DFT results

| formula | space group | case | theory | remark | result | measured |
|---|---|---|---|---|---|---|
| melilite CoSr2Ge2O7 | - | - | PBE+U | - | volume 15.4 Å³/atom | volume 14.81 Å³/atom (diffraction) |
| VAg3F7 | Cm | lattice fixed to that of Ag3MnF7 | MS-PBEl | - | largest spin moment on one atom 1.084 μB | - |
| ordered CuGaSe0.5Te1.5 | Amm2 | - | HSE06 hybrid DFT | - | calculated band gap 0.00 eV | - |
| ZrBi2Ag2O4Se2 | I4/mmm | +1.5% biaxial strain parallel to (001) | BEEF-vdW | doubtful | extinction coefficient at 589 nm 0.836 | - |
| K2TeI6 | R-3 | - | optB88-vdW | - | lowest optical phonon at the zone centre (negative if imaginary) 25.19 cm⁻¹ | - |
| Al2MoTi3 | P4/mmm | - | r2SCAN meta-GGA | - | calculated band gap 0.00 eV | - |
| C12H6N2O2S | P2_1/c | external pressure of 2 GPa | r2SCAN+D4 | - | hole mass (harmonic mean over directions) 2.055 m_e | - |
| ordered In0.25Al0.75P0.5As0.5 | Cmm2 | - | DFT (PBEsol) | - | formation energy -0.41 eV/atom | - |
| delafossite AgAlO2 | R-3m | - | DFT (PBEsol) | - | volume 11.0 Å³/atom | AgAlO2 (P63/mmc): volume 11.09 Å³/atom (diffraction) |
| YAsO4 | I41/amd | - | LDA (VWN) | - | calculated band gap 0.00 eV | - |
| ordered InP0.4As0.2Sb0.4 | I-4m2 | - | PBEsol+D3 | - | formation energy -0.11 eV/atom | - |
| InFe6Ge | P4/mmm | +4.5% shear deformation between [110] and [001] | r2SCAN meta-GGA | - | density of states within about 0.2 eV of the Fermi level 0.426 states/eV per atom; spin polarisation near the Fermi level 0.63 %; largest spin moment on one atom 2.640 μB | - |
| WSrO4 | P2/c | uniaxially strained by +1.5% along [001] | DFT (PBEsol) | - | hole mass (harmonic mean over directions) 1.841 m_e; energy relative to the unstrained cell 1.214 meV/atom; uniaxial stress, positive in tension 2.044 GPa | - |
| Al4Cu3Co | Cmmm | - | r2SCAN meta-GGA | - | density 5.970 g/cm³; mean distance to the nearest neighbour 2.495 Å; lattice constant a 5.944 Å; lattice constant b 11.67 Å; lattice constant c 2.866 Å; mean distance from the Co site to its 8 nearest neighbours 2.464 Å | - |
| AlCo2Nd2 | Immm | external pressure of 5 GPa | r2SCAN meta-GGA | - | density of states within about 0.2 eV of the Fermi level 0.876 states/eV per atom; spin polarisation near the Fermi level 25.72 %; largest spin moment on one atom 2.872 μB | - |
| ordered Sn2ZnS1.5Se1.5 | C2/m | - | vdW-DF-cx | doubtful: it includes the strain energy of another functional's geometry | formation energy -0.54 eV/atom | - |